First-principles data

* MnCo$_5$ [P$\bar{3}$m1]: r²SCAN volume per atom 11 Å³/atom
* NaSn$_3$Te$_4$ [Cmmm]: r2SCAN+rVV10 volume per atom 31 Å³/atom
* Ba3TiIrO7 [Cmcm]: r²SCAN volume per atom 14 Å³/atom
* chalcopyrite BeSnP$_2$: r2SCAN+rVV10 volume per atom 20 Å³/atom
* Mn$_3$Nb$_6$O$_{11}$ [P$\bar{3}$m1]: HSE volume per atom 12 Å³/atom
* Ca$_8$TiGe$_7$O$_{24}$ [P$\bar{1}$], spin polarization neglected: r2SCANh volume per atom 10 Å³/atom
* AuScO$_2$ [P6$_3$/mmc]: HSEsol volume per atom 13 Å³/atom
* Sr16Mn7SnMo8O48 [P-1]: r2SCAN+U volume per atom 13 Å³/atom
* FeCo$_8$ [I4/mmm]: r2SCAN+rVV10 volume per atom 11 Å³/atom
* LuBiO$_4$ [P42$_1$2]: B3LYP volume per atom 13 Å³/atom
* Ca$_3$CuZr$_4$(AsO$_4$)$_8$ [Fmm2]: B3LYP volume per atom 12 Å³/atom
* CaRh2B2O [I4/mmm]: r²SCAN volume per atom 12 Å³/atom
* Nb$_2$W$_3$Mo$_4$ [P$\bar{3}$m1]: r²SCAN volume per atom 16 Å³/atom
* Y$_2$Zr$_2$N$_3$ [C2/m]: r²SCAN volume per atom 15 Å³/atom
* Nb5S2 [I4/mmm]: r²SCAN volume per atom 18 Å³/atom
* CdCN$_2$ [I$\bar{4}$2d]: r2SCAN+rVV10 volume per atom 16 Å³/atom; vs expt.: CdCN2 (R-3m): volume = 13.10 Å³/atom (diffraction)
* Mg$_{36}$MoIr$_{17}$ [P4/mmm]: r²SCAN volume per atom 17 Å³/atom
* Pr15LuI16O80 [C2]: r²SCAN volume per atom 15 Å³/atom
* GdCuGa$_2$ [Cmcm]: BEEF-vdW volume per atom 19 Å³/atom
* Nb$_4$As$_3$ [Cmcm]: r²SCAN volume per atom 18 Å³/atom; vs expt.: volume = 17.33 Å³/atom (diffraction)
* MnPd4 [Cmmm]: r²SCAN volume per atom 15 Å³/atom
* Ca$_2$MgGe$_2$ [C2/m]: r²SCAN volume per atom 24 Å³/atom
* ZnGaPS [R3m]: r2SCAN+rVV10 volume per atom 20 Å³/atom
* monoclinic Li2ZrO3 [C2/c]: PBE0 volume per atom 10 Å³/atom